Simulation summary

Measurements on unstrained Au (Fm-3m) find a volume of 16.88 Å³/atom (293 K, diffraction). With PBEsol, we obtain for Au (space group Fm-3m) (-1.5% biaxial strain in the (111) plane) a cell volume per atom of 16.8 A^3/atom.
With r²SCAN, we obtain for Mg₄Cd₃O₇ (space group I4/mmm) a crystallographic density D_x of 5.778 g cm⁻³, a mean NN distance of 2.109 Å, a cell parameter a of 3.172 Å, a c of 31.22 Å and an average nearest-neighbor distance at the 6-coordinate Cd site of 2.313 Å.
With rigid-ion Morse (force field), we obtain for Ca2Zn3O5 (space group R-3m) (remark: without LO-TO splitting) a maximum zone-center phonon frequency (no LO-TO splitting) of 692 cm^-1.
Calculations on full-Heusler TiPd₂Sn with r²SCAN yield a cell volume per atom of 16.5 A^3/atom.
As measured, unstrained Ni2B (I4/mcm) has a volume of 8.82 Å³/atom (diffraction). Calculations on Ni2B (space group I4/mcm) (-1% biaxial strain in the (001) plane) with PBEsol yield a cell volume per atom of 8.4 A^3/atom.
With HISS, we obtain for VMo₂S₃Se₃ (space group P3m1) (remark: doubtful) a maximum spin magnetic moment on a single atom of 1.807 μB.
Experimentally, MoS2 (R3m) has a volume of 17.61 Å³/atom (diffraction). Calculations on 3R-MoS₂ with LDA yield a cell volume per atom of 16.8 A^3/atom.
With r²SCAN, we obtain for wurtzite MgSe (space group P63mc) (remark: without LO-TO splitting) a maximum zone-center phonon frequency (no LO-TO splitting) of 300 cm^-1.